{"compound": "C4H5ClN2O4", "space_group": "P21/c", "system": "P = 6 GPa", "method": "LDA", "computed direct gap Eg,dir [eV]": 3.011}
{"compound": "B8 barium monoxide", "lab value": "BaO (NaCl type, Fm-3m): smallest direct gap 3.98 eV (single crystal, 2 K, direct gap at X point)", "method": "DD-PBE0", "computed direct gap Eg,dir [eV]": 4.317}
{"compound": "Ga6InP7", "space_group": "R3", "method": "r²SCAN", "computed direct gap Eg,dir [eV]": 2.108}
{"compound": "GaSeCl", "space_group": "Pmmn", "method": "MS1", "computed direct gap Eg,dir [eV]": 1.098}
{"compound": "zircon-type scandium vanadate", "space_group": "I41/amd", "system": "biaxial ε∥ = +3%, (110) plane", "lab value": "unstrained ScVO4 (I41/amd): optical gap 3.49 eV (77 K, lowest band of the luminescence excitation spectrum)", "method": "r²SCAN", "computed direct gap Eg,dir [eV]": 2.883}
{"compound": "HgCl2", "space_group": "Pnma", "system": "+3% biaxial strain in the (100) plane", "lab value": "unstrained HgCl2 (Pnma): band gap 4.4 eV", "method": "RS-DDH", "computed direct gap Eg,dir [eV]": 5.593}
{"compound": "half-Heusler PdTiGe", "method": "OFR2", "computed direct gap Eg,dir [eV]": 1.581}
{"compound": "C14H14N4O6", "space_group": "P-1", "system": "P = 1.5 GPa", "method": "RS-DDH", "computed direct gap Eg,dir [eV]": 4.900}
{"compound": "Ga3Al2As5", "space_group": "Imm2", "lab value": "Al0.40Ga0.60As (alloy, F-43m): band gap 1.92 eV (film, 296 K, band-edge photoluminescence peak energy, composition by AES)", "method": "r²SCANh", "computed direct gap Eg,dir [eV]": 1.960}
{"compound": "ZnMg5S4Te2", "space_group": "P3m1", "method": "TASK", "computed direct gap Eg,dir [eV]": 2.226}
{"compound": "C2Cl4N3P", "space_group": "Cmcm", "system": "biaxial ε∥ = -0.5%, (001) plane", "method": "mBJ", "computed direct gap Eg,dir [eV]": 4.631}
{"compound": "PtHf3Se8", "space_group": "P1", "method": "M06-SX", "computed direct gap Eg,dir [eV]": 1.381}